{"formula": "Sr2RuAgO6", "sg": "No. 146", "case": "europium substituting for strontium (6-fold site), 1/8 substitution", "xc": "PBEsol", "net spin moment of the cell [μB]": 11, "largest spin moment on one atom [μB]": 6.210}
{"formula": "γ-InSe", "case": "palladium substituting for indium (site 2 of 2), 1/14 substitution", "xc": "rev-vdW-DF2", "net spin moment of the cell [μB]": 0.972, "largest spin moment on one atom [μB]": 0.313}
{"formula": "MgV2O6", "sg": "C2/m", "case": "Sn substituting for V, 1 in 12", "xc": "r2SCAN", "net spin moment of the cell [μB]": 1.005, "largest spin moment on one atom [μB]": 0.643}
{"formula": "KMgH9C2O10", "sg": "P-1", "case": "neutral H interstitial, 46-atom cell", "xc": "PBEsol", "net spin moment of the cell [μB]": 1}
{"formula": "MgCdS2", "sg": "No. 156", "case": "neutral vacancy on the magnesium sublattice (site 1 of 3), calculated in a cell of 48 atoms", "xc": "r2SCAN", "net spin moment of the cell [μB]": 2, "largest spin moment on one atom [μB]": 0.467}
{"formula": "MgZnSiO4", "sg": "Cm", "case": "neutral Si vacancy (site 2 of 2), 28-atom cell", "xc": "r2SCAN", "net spin moment of the cell [μB]": 4}
{"formula": "BaTiO3", "sg": "No. 12", "case": "neutral vacancy on the oxygen sublattice (site 3 of 3), calculated in a cell of 30 atoms", "xc": "r²SCAN+rVV10", "net spin moment of the cell [μB]": 2, "largest spin moment on one atom [μB]": 0.394}
{"formula": "3C-SiC", "sg": "No. 216", "case": "magnesium substituting for silicon, 1/27 substitution", "xc": "r2SCAN", "net spin moment of the cell [μB]": 2, "largest spin moment on one atom [μB]": 0.208}
{"formula": "ilmenite-type ZnSiO3", "sg": "R-3", "case": "Na substituting for Zn, 1 in 8", "xc": "r2SCAN", "net spin moment of the cell [μB]": 1, "largest spin moment on one atom [μB]": 0.063}
{"formula": "Na3AlAs2", "sg": "No. 72", "case": "neutral vacancy on the arsenic sublattice, calculated in a cell of 48 atoms", "xc": "LDA", "net spin moment of the cell [μB]": 0.997, "largest spin moment on one atom [μB]": 0.023}
{"formula": "NaCl-type MnN", "xc": "HSE06", "net spin moment of the cell [μB]": 63.33, "largest spin moment on one atom [μB]": 3.780, "experiment": "MnN (theta-MnN, tetragonally distorted NaCl type, I4/mmm): ordered moment 3.3 μB (for Mn, 300 K, neutron powder diffraction)"}
{"formula": "In3Ga3Al2P8", "sg": "No. 6", "case": "neutral vacancy on the phosphorus sublattice (site 5 of 8), calculated in a cell of 32 atoms", "xc": "LDA", "remark": "doubtful: the moment doesn't fit the electron count, so bands are partly filled on this k-mesh", "net spin moment of the cell [μB]": 0.643, "largest spin moment on one atom [μB]": 0.164}
{"formula": "CsRbAuP", "sg": "No. 11", "case": "neutral vacancy on the phosphorus sublattice, calculated in a cell of 32 atoms", "xc": "PBEsol", "remark": "doubtful", "net spin moment of the cell [μB]": 0.250, "largest spin moment on one atom [μB]": 0.013}
{"formula": "CaLa2HfO6", "sg": "No. 146", "case": "bismuth substituting for hafnium, 1/4 substitution", "xc": "AM05", "net spin moment of the cell [μB]": 0.995, "largest spin moment on one atom [μB]": 0.168}
{"formula": "AgVF6", "sg": "R-3", "case": "Hg substituting for Ag, 1 in 4", "xc": "PBEsol", "net spin moment of the cell [μB]": 1, "largest spin moment on one atom [μB]": 0.267}
{"formula": "TeI4", "sg": "P-1", "case": "neutral I vacancy (site 3 of 4), 30-atom cell", "xc": "B3LYP", "net spin moment of the cell [μB]": 1, "largest spin moment on one atom [μB]": 0.337}
{"formula": "AlZrTaO6", "sg": "No. 102", "case": "neutral vacancy on the tantalum sublattice, calculated in a cell of 36 atoms", "xc": "r²SCAN+D3(BJ)-ATM", "net spin moment of the cell [μB]": 5, "largest spin moment on one atom [μB]": 1.078}
{"formula": "Fe2MnSnN", "sg": "P4/mmm", "case": "Ga substituting for Sn, 12.5% Ga", "xc": "r2SCAN", "net spin moment of the cell [μB]": 64.59, "largest spin moment on one atom [μB]": 3.244}
{"formula": "Rb2SeBr4", "sg": "No. 139", "case": "sulfur substituting for bromine, 1/16 substitution", "xc": "r²SCAN+D3(BJ)-ATM", "net spin moment of the cell [μB]": 1, "largest spin moment on one atom [μB]": 0.283}
{"formula": "Li2CrF6", "sg": "No. 136", "case": "neutral vacancy on the lithium sublattice, calculated in a cell of 36 atoms", "xc": "r2SCAN", "net spin moment of the cell [μB]": 7, "largest spin moment on one atom [μB]": 1.927}
{"formula": "RbRuCl6", "sg": "No. 166", "case": "bromine substituting for chlorine, 1/24 substitution", "xc": "N12", "net spin moment of the cell [μB]": 0.000, "largest spin moment on one atom [μB]": 1.796}
{"formula": "LiBaAs", "sg": "P-6m2", "case": "Y substituting for Ba, 1 in 8", "xc": "PBEsol", "remark": "doubtful: the moment doesn't fit the electron count, so bands are partly filled on this k-mesh", "net spin moment of the cell [μB]": 0.855, "largest spin moment on one atom [μB]": 0.122}
{"formula": "CsLi2BiBr6", "sg": "No. 148", "case": "titanium substituting for bismuth, 1/4 substitution", "xc": "BEEF-vdW", "net spin moment of the cell [μB]": 0.998, "largest spin moment on one atom [μB]": 0.913}
{"formula": "Rb2ZrClBr5", "sg": "I4mm", "case": "neutral Cl vacancy, 36-atom cell", "xc": "PBEsol", "net spin moment of the cell [μB]": 1, "largest spin moment on one atom [μB]": 0.198}
{"formula": "Ga5Al3P3As5", "sg": "No. 156", "case": "neutral native gallium interstitial, calculated in a cell of 48 atoms", "xc": "PBEsol", "remark": "doubtful", "net spin moment of the cell [μB]": 0.204, "largest spin moment on one atom [μB]": 0.011}
{"formula": "In7GaTe3Se5", "sg": "P3m1", "case": "neutral In vacancy (site 1 of 7), 48-atom cell", "xc": "HSE06+D3(BJ)", "remark": "doubtful", "net spin moment of the cell [μB]": 1}
{"formula": "H2VO3", "sg": "No. 15", "case": "tantalum substituting for vanadium, doped with 25% tantalum", "xc": "r2SCAN", "net spin moment of the cell [μB]": 4, "largest spin moment on one atom [μB]": 1.154}
{"formula": "SiBiTe3", "case": "germanium substituting for bismuth in a sheet, 1/6 substitution", "xc": "r²SCAN+rVV10", "remark": "doubtful", "net spin moment of the cell [μB]": 0.495, "largest spin moment on one atom [μB]": 0.055}
{"formula": "Zr3Fe", "sg": "P4/mmm", "case": "Zn substituting for Fe, 1 in 8", "xc": "HSE06", "remark": "doubtful", "net spin moment of the cell [μB]": 6.295}
{"formula": "SnSb2Te4", "sg": "No. 166", "case": "manganese substituting for antimony, 1/8 substitution", "xc": "LDA", "remark": "doubtful: the moment doesn't fit the electron count, so bands are partly filled on this k-mesh", "net spin moment of the cell [μB]": 4.64, "largest spin moment on one atom [μB]": 4.029}
{"formula": "LaFeO3", "sg": "No. 62", "case": "sulfur substituting for oxygen (5-fold site), 1/24 substitution", "xc": "HSE06", "remark": "doubtful", "net spin moment of the cell [μB]": 32}
{"formula": "Ag2Bi2O2SSe", "sg": "No. 99", "case": "phosphorus substituting for selenium, 1/4 substitution", "xc": "optB88-vdW", "remark": "doubtful", "net spin moment of the cell [μB]": 0.369, "largest spin moment on one atom [μB]": 0.160}